Calculated properties

GaB3P2Sb2 (space group Amm2) / DFT-r2SCAN / volume 16.8 Å³ per atom
CoCuAl2 (space group I4/mmm), -2% uniaxial strain along [110] / DFT-r2SCAN / volume 12.0 Å³ per atom
Sc5PSe4 (space group I4/m), uniaxial strain ∥ [100]: -1.6% / MACE-MPA-0 (machine-learned potential) / volume 20.0 Å³ per atom
Cd3Zn5S6Te2 (space group P3m1) / DFT-PBEsol / volume 23.3 Å³ per atom
Nb3CoNi2Si3 (space group P3m1) / DFT-r2SCAN / volume 14.9 Å³ per atom
CuAg4Zn4 (space group I4/mmm) / DFT-PBEsol / volume 14.8 Å³ per atom
tetragonal YNbO4, (001) biaxial strain, ε = +2% / DFT-r2SCAN / volume 12.7 Å³ per atom; vs observed: unstrained YNbO4 (C2/c): volume 12.22 Å³/atom (diffraction)
MgHg2S3 (space group Cc), uniaxial strain ∥ [010]: -2.4% / DFT-PBEsol / volume 24.2 Å³ per atom
B19 TiPt (space group Pmma), +1% biaxial strain in the (100) plane / DFT-PBEsol / volume 15.3 Å³ per atom; vs observed: unstrained TiPt (Pm-3m): volume 16.26 Å³/atom (diffraction)
Au4AgCuAl2 (space group R-3m) / DFT-PBEsol / volume 15.6 Å³ per atom
BaSrMnZn2As2O2 (space group I4mm), (001) biaxial strain, ε = +0.5% / MACE-MPA-0 (machine-learned potential) / volume 19.0 Å³ per atom
SnSi8C (space group R3m) / DFT-PBEsol / volume 19.2 Å³ per atom